Computed values

a-SiO₂ (4.1 OH/nm²), etch step (*O)2Si(OH)2 + HF(g) → (*O)SiF(OH)2 + *OH (HF breaking the Si-O back bond; once the site has reacted with 1 H2O), at the silicon atom originally bound to oxygen at 1.61, 1.63, 1.63 and 1.63 Å, with the 1.63 Å bond being cleaved, 1.45 nm² slab model | HSE06-D3(BJ)//r2SCAN+rVV10 (remark: one patch of a glass that a learned potential made; one site of one small amorphous model; the surface is metastable, as it has a lower form) | calculated thin-slab bandgap (before the etch step, surface states included) 7.39 eV | slab HOMO energy vs. vacuum before the reaction step -9.02 eV | pre-reaction lowest unoccupied energy level of the slab with respect to vacuum -1.63 eV | calculated thin-slab energy gap with the products still on the surface, taking surface states into account 7.47 eV
Ga₂O₃ in the amorphous state, Ga atom (neighbours O at 1.81, 1.84, 1.85 and 1.91 Å; nearest metal Ga at 3.05 Å; 2.23 Å from the defect) at an O vacancy (charge +1; the missing O was bonded to 3 Ga; nearest metals Ga at 1.9 Å, Ga at 2.2 Å, Ga at 2.6 Å, Ga at 2.7 Å and Ga at 2.9 Å) | HSE06 on r2SCAN geometries (remark: a learned potential made the glass; this form is never the stable one in HSE06) | site-projected s spin magnetisation (PAW sphere) 0.002 electrons | p component of the local spin magnetization in the PAW sphere 0.002 electrons | spin-up minus spin-down d occupation in the atom's PAW sphere 0.001 electrons
gas-phase ion-pair formation e⁻ + AlMe2(NSi2H6) → AlMe2⁺ + NSi2H6⁻ + e⁻ | PBE0-D3(BJ)//ωB97X-D3(BJ) (remark: not checked against measurements) | 0 K thermochemical threshold energy 8.09 eV
diamond cubic Si, Oᵢ-Pt_Si associate, charge 0, Cs symmetry, local vibrational mode: the 2nd highest of 2, mostly of atoms other than the defect's O | r²SCAN | mode frequency (harmonic) 601 1/cm | harmonic wavenumber for a supercell of 64 lattice sites with single-k-point sampling 596 1/cm
wurtzite Zn₀.₆₇Mg₀.₃₃O:Sn with 2.08% cation-site substitution and 2.08% of cation sites vacant for charge compensation, unstressed, disorder represented by a single Zn₃₀Mg₁₆SnO₄₈ quasirandom cell | r2SCAN+rVV10 | CN_eff(O) 3.9 | average length of bonds to O 1.969 Å
Sn-doped polar orthorhombic Hf₀.₅Zr₀.₅O₂ (Pca2₁) with Sn on 12.5% of cation sites, 0 GPa, Hf₁₄Zr₁₄Sn₄O₆₄ quasirandom supercell, single configuration, single domain, 1-axis on the long axis, 3-axis on the polarization vector as defined from cubic fluorite | PBEsol (remark: not checked against measurements) | d33 piezoelectric coefficient -3.6 pm/V | d31 piezoelectric coefficient -7.6 pm/V | d32 piezoelectric coefficient -1.6 pm/V | d15 piezoelectric coefficient -5.1 pm/V | d24 piezoelectric coefficient 5.9 pm/V | d33,f piezo coefficient of a clamped thin film (c-axis direction) -5.73 pm/V
Sc vacancy on Al-terminated L12 Al3Sc(110), most stable termination, unreconstructed | r2SCAN + transition-state theory with r2SCAN vibrations (remark: this method missed its lab check on pure metals' adatoms; a lower path may exist) | log10 of the defect diffusion coefficient along [001] in cm²/s at 300 °C -20.2 | lg(δD) for surface mass transport parallel to [001], δD in cm³/s, T = 100 °C, stoichiometric crystal -52.9 | lg(δD) for surface mass transport parallel to [001], δD in cm³/s, T = 300 °C, stoichiometric crystal -36.8 | lg(δD) for surface mass transport parallel to [001], δD in cm³/s, T = 400 °C, stoichiometric crystal -32.4
InGaZnO₄ in the amorphous state, metal with the most spin at interstitial H (charge 0; with a neutral H atom or a hole on O) | HSE06 on r2SCAN geometries (remark: a learned potential made the glass; the isotropic part lacks core polarization; such forms are almost never the stable ones; some sites aren't minima in HSE06; most sites ionize in HSE06) | isotropic ⁶⁷Zn hyperfine coupling (mean over 17 sites where that is Zn) -37.0 MHz | isotropic ⁶⁷Zn hyperfine coupling (lowest of 17 sites where that is Zn) -71.0 MHz | isotropic ⁶⁷Zn hyperfine coupling (highest of 17 sites where that is Zn) 13.0 MHz | scatter (1σ) of the isotropic ⁶⁷Zn hyperfine coupling (over 17 sites where that is Zn) 25 MHz
Ru(CH3NC(CH2)NCH3)(Me-amd) adsorbed on Ru(10-11), Me-amd: N,N'-dimethylacetamidinate | RPBE//rev-vdW-DF2 (remark: the same calculation in rev-vdW-DF2 missed its lab check) | formation energy relative to Ru(s), CH₄(g), NH₃(g) and H₂(g) 10.53 eV
a (111) superlattice of perovskite SrTiO3 and LaAlO3, 3 and 1 cation planes in turn, stress-free, space group P1 | r2SCAN+rVV10 (remark: not checked against measurements) | CN_eff(La) 11.1 | maximum displacement d_max of La from its ideal site 0.01 Å | mean Ti–X distance (X = bonded atom) 1.946 Å | shortest Ti bond length 1.907 Å | CN_eff(Ti) 6 | maximum displacement d_max of Ti from its ideal site 0.09 Å
Ti-doped polar orthorhombic Hf₀.₅Zr₀.₅O₂ (Pca2₁) with Ti on 25% of cation sites, stress-free boundary conditions, one quasirandom Hf₁₂Zr₁₂Ti₈O₆₄ simulation cell, whole-cell polarization switching that swaps polar and spacer layers | r2SCAN+rVV10 | volume per cation at the transition state 33.93 Å³ | calculated band gap Eg (at the transition state) 3.48 eV
an isolated pair of neutral Pd and W atoms, lowest electronic state found, classical scattering by the repulsive part of the potential, by centre-of-mass energy | scalar-relativistic MP2 (remark: not checked against measurements) | transport cross section at 100 eV 4.86 Å² | transport cross section at 300 eV 3.29 Å² | transport cross section at 1000 eV 1.97 Å² | transport cross section at 3000 eV 1.12 Å²
hydroxylated monoclinic HfO2(-111), with 2.3 terminal OH and 2.3 bridging OH per nm², Si atom (bonded to 3 C and Cl) of intact adsorbed SiMe3Cl, coverage 0.76 per nm² | HSE06 ΔSCF on r2SCAN+rVV10 geometries (remark: its lab check passed, but had no case like this; at best metastable, as a reacted form is lower) | Si 2p3/2 XPS peak position on a binding-energy scale zeroed at the adsorbate-free surface's vacuum level and calibrated with one measured line 106.82 eV
gas-phase electron-impact dissociative ionization e + HfCl₃ → HfCl₂⁺ + Cl + 2e | B2GP-PLYP-D3(BJ)//ωB97X-D3(BJ) (remark: not checked against measurements) | 0 K thermochemical threshold energy 12.68 eV
tungstenite (WS₂) (P6₃/mmc), Hᵢ-Hᵢ associate, 2H polytype, at the measured lattice, charge 0, C2h symmetry, local vibrational mode: the 2nd highest of 5, mainly a rattling of the whole H2 molecule | r²SCAN | mode frequency (harmonic) 728 1/cm | wavenumber ν̃ in the harmonic approximation for ²H on both H sites of the defect 536 1/cm
SiGe (space group F-43m) doped with 2.2×10²⁰ cm⁻³ Sb occupying 0.926% of the Ge sublattice, chemically ordered alloy, periodic neutral impurities, r2SCAN lattice of the undoped host, spin-orbit coupling neglected | LAK on r2SCAN geometries (remark: not checked against measurements) | carrier group velocity at the Fermi surface divided by that of the pristine host band, corrected for the array's zone folding 0.93 | spectral weight of the unfolded band at the Fermi surface 95 % | Sb-projected weight of the band at EF 2.7 % | contribution of the replaced host atom to the band at the Fermi surface before doping 0.5 %
dissociation of adsorbed CO₂ into adsorbed CO and O on C-precovered Ir(111) (3.9 C atoms per nm²), A = 1.03 nm² | harmonic transition-state theory on optB88-vdW//rev-vdW-DF2 (remark: the same calculation in rev-vdW-DF2 missed its lab check on clean surfaces' barriers; the search may have missed a lower arrangement of the layer) | log10 of the forward rate constant in s⁻¹ at 200 °C 0.1 | log10 of the forward rate constant in s⁻¹ at 300 °C 2.0 | log10 of the forward rate constant in s⁻¹ at 400 °C 3.2 | common logarithm of the rate constant of the back reaction in s⁻¹ per site, at 300 °C and unit coverages 2.7 | log10 of the reactive sticking probability at 300 °C, assuming no blocking by the layer -9.9
wurtzite AlN (P6₃mc), Be_Al | r²SCAN | Q_Bader(Be), q = -1 1.73 e
hydroxylated m-ZrO₂(1̄11) with 4.5 bridging OH/nm², MoCl5 adsorbed on a full inhibitor layer of butylphosphonic acid (bound by BuPO3H2 + OH* → PC4H10O3* + H2O; 4.5 per nm²), less one molecule per cell,, supercell area of 1.33 nm² | transition-state theory on optB88-vdW//r2SCAN+rVV10 (remark: not checked against measurements; the reference layer relaxed to a lower form; with estimated vibrations) | Arrhenius activation energy for molecular desorption (400 °C) 0.77 eV | log10 of the first-order rate constant for molecular desorption in s⁻¹ at 250 °C 9.1 | log10 of the first-order rate constant for molecular desorption in s⁻¹ at 400 °C 10.8 | log10 of the first-order rate constant for molecular desorption in s⁻¹ at 550 °C 11.8
a-SiC:H (42 at.% H, Si₄₀C₄₄H₆₀), reaction Si-Si + NH3 → Si-NH2 + H-Si of one molecule with one Si-Si bond, attack on one representative Si center with 1 H, 1 C and 2 Si neighbors, breaking its 2.33 Å bond to Si with 3 C and 1 Si neighbors at 99°, 103° and 114° to that bond | PBE0-D3(BJ) on r2SCAN+rVV10 geometries (remark: the glass is a bond-switching model) | calculated zone-center band gap of the bare supercell before adding the molecule 4.57 eV | calculated cell bandgap at the Γ point with the molecule adjacent, prior to reaction 3.63 eV | calculated electronic gap of the cell at k = 0 in the transition state (TS) 3.96 eV | calculated Γ–Γ gap of the periodic cell in the product configuration 4.42 eV
Ge (Fd3̄m), Te_Ge at the (111) intrinsic stacking fault, charge state 0 | HSE06 on r2SCAN geometries (VASP) (remark: not checked against measurements; the reference site may not be converged; the charge may not stay on the guest; a lower structure may be missing) | ΔE_seg (site adjacent to the fault plane, nearest position, negative = segregation favored) -0.390 eV
asymmetric 35.4° grain boundary (1 -4 1)/(-11 -4 5) (Σ27) in bcc W | PBEsol + SOC + Landauer transport (remark: the same calculation in r2SCAN missed its lab check; a form of nearly equal energy has another resistance) | Sharvin-corrected specific resistance 1.65 fΩ m² | electron reflection coefficient R (mean), (1 4̄ 1) side incidence 57.2 % | electron reflection coefficient R (mean), (1̄1 4̄ 5) side incidence 56.3 % | specific Landauer conductance (per unit area) 0.3433 ×10¹⁵ S/m²
C-substituted Al₃Ta(110) (Al-terminated, one Al → C, site depth 4.0 Å), C moves off-site on relaxation | r2SCAN+rVV10 on rescaled rev-vdW-DF2 geometries (remark: the same calculation in rev-vdW-DF2 missed its lab check on pure metals) | E_sub (C from CH₄(g) − 2 H₂(g), Al to Al(s)) 3.55 eV
CuAl₂ (I4/mcm), θ phase structure | PBEsol | volume 14.5 Å^3/atom; vs experiment: volume = 14.96 Å³/atom (diffraction)